When Ge2S3Se in P-3m1 is calculated with rVV10, the lowest q = 0 optical phonon frequency ν_opt (minus sign if imaginary) is 80.88 cm⁻¹. We ran DFT-LDA on Cd2Mg2ZnSe5 (cadmium magnesium zinc selenide) in #160 and found that its ΔEf is -0.81 eV per atom. When the Ni-Ag compound Ni5Ag3 in #65 (in the Pd5Ag3 lattice) is calculated with AM05 (remark: doubtful), the N(E) within ~0.2 eV of EF is 1.759 states/eV per atom. When In3AlNP3 in #8 is calculated with PET-OMat-S (machine-learned potential), the lowest q = 0 optical phonon frequency ν_opt (minus sign if imaginary) is 53.65 cm⁻¹. When TaO (tantalum oxide) in #129 ([001] axis strained uniaxially by +2.4%) is calculated with HSE06 hybrid DFT, the N(E) within ~0.2 eV of EF is 0.527 states/eV per atom and the mean Fermi velocity ⟨vF⟩ is 4.440 10⁵ m/s. We ran SevenNet-0 (machine-learned potential) on LaY4Cd in P4/mmm and found that its bulk modulus K is 39 GPa. When Ga3Al2AsBi4 in #44 is calculated with DFT-LDA, the mean atomic volume is 29.5 Å³ per atom. When GaO (gallium oxide) in #44 ([010] axis strained uniaxially by -1%) is calculated with MACE-MPA-0 (machine-learned potential), the mean atomic volume is 15.8 Å³ per atom. When BaGeS2 in #6 is calculated with DD-PBE0+SOC, the computed minimum vertical band gap is 1.740 eV. Measurements on unstrained YInO3 (P63cm) find a band gap of 3.8 eV (powder, diffuse reflectance edge). When YInO3 in Pnma (+0.75% shear strain between [001] and [010]) is calculated with HSE06 hybrid DFT, the computed E_gap is 4.29 eV. When Rb2SeO2F4 in #139 is calculated with DFT (PBEsol), the modulus of rigidity (Hill average) is 8.04 GPa, the modulus of elasticity (Hill average) is 21.06 GPa, the Poisson's ratio from the Hill-averaged bulk and shear moduli is 0.310, the longitudinal sound velocity vl (polycrystalline) is 2.782 km/s and the transverse acoustic velocity vT in polycrystalline form is 1.460 km/s. We ran HSE06 hybrid DFT on Cs2MgH4 (cesium magnesium hydride) in #139 ([100] axis strained uniaxially by -0.8%) and found that its computed E_gap is 3.95 eV. When Ti4N (titanium nitride) in #65 is calculated with MS-PBEl, the mean atomic volume is 14.7 Å³ per atom. We ran DFT-LDA on the Ta-Au-Al compound Ta2AuAl in #139 (remark: without LO-TO splitting) and found that its highest-frequency Γ mode without LO–TO splitting is 317 cm⁻¹. We ran DFT (PBEsol) on Na2MoOBr5 in #107 (remark: not the ground state; without LO-TO splitting) and found that its highest-frequency Γ mode without LO–TO splitting is 969 cm⁻¹. When WCo2GeSi2 in #99 is calculated with r2SCAN meta-GGA, the N(E) within ~0.2 eV of EF is 0.596 states/eV per atom. We ran optB88-vdW on Cd3PbS3Te in #156 and found that its mean atomic volume is 31.3 Å³ per atom. We ran r²SCAN+SOC on the Ru-Ir compound RuIr5 in #65 (ε_biax = +3% in the (001) plane, all other strains zero) and found that its N(E) within ~0.2 eV of EF is 0.942 states/eV per atom. When PbSnZn2Te4 (lead tin zinc telluride) in #12 is calculated with r2SCAN meta-GGA, the mean atomic volume is 28.2 Å³ per atom. We ran r2SCAN meta-GGA on Zn6TiO8 (zinc titanium oxide) in #225 and found that its hole conductivity effective mass (directional harmonic mean) is 0.872 mₑ. We ran LDA (VWN) on the Ir-Ni compound IrNi7 in #225 and found that its magnetic moment per atom is 0.46 Bohr magnetons per atom. We ran PBEsol+DMFT on YRuGa5 in P4/mmm and found that its highest long-lived on-site d-electron moment in the paramagnetic (PM) phase is 0.038 μB, its maximum instantaneous local moment of a d shell is 1.427 μB and its quasiparticle mass renormalisation is 1.047. We ran r2SCAN meta-GGA on Sr4HfGe3O12 in #2 and found that its effective mass of electrons is 0.39 mₑ. When ordered Rb0.5K0.5O in #15 is calculated with B1WC, the computed E_gap is 3.64 eV. In experiments on NaMgAs (P4/nmm), the volume is 23.18 Å³/atom (diffraction). We ran r2SCAN meta-GGA on NaMgAs (sodium magnesium arsenide) in #187 and found that its mean atomic volume is 25.8 Å³ per atom. When Na2InSbI6 in #146 is calculated with DFT (PBEsol), the mean atomic volume is 39.7 Å³ per atom. We ran vdW-DF-cx on MoV2C2 (molybdenum vanadium carbide) in #166 and found that its N(E) within ~0.2 eV of EF is 0.759 states/eV per atom. We ran r2SCAN meta-GGA on BaB2HfO6 in #148 (uniaxial strain ∥ [11-20]: +2%, transverse dimensions constant) (remark: without LO-TO splitting) and found that its highest-frequency Γ mode without LO–TO splitting is 1250 cm⁻¹. In experiments on unstrained CuPS3 (P42/mnm), the band gap is 2.2 eV (298 K, UV-vis diffuse reflectance). We ran HSE06 hybrid DFT on CuPS3 in #136 ([001] axis strained uniaxially by +1.2%) and found that its computed minimum vertical band gap is 2.407 eV. When ordered Rb0.6Li0.4I in #71 is calculated with HSE06 hybrid DFT, the computed minimum vertical band gap is 4.510 eV. We ran HSE06 hybrid DFT on Sc6Sn2N (scandium tin nitride) in #225 and found that its computed E_gap is 0.00 eV. When TbY2Si6 (terbium yttrium silicide) in #166 is calculated with HSE06 hybrid DFT (remark: not the ground state), the N(E) within ~0.2 eV of EF is 0.526 states/eV per atom, the spin polarization near EF is 0.90 % and the maximum site-projected spin moment is 6.060 μB.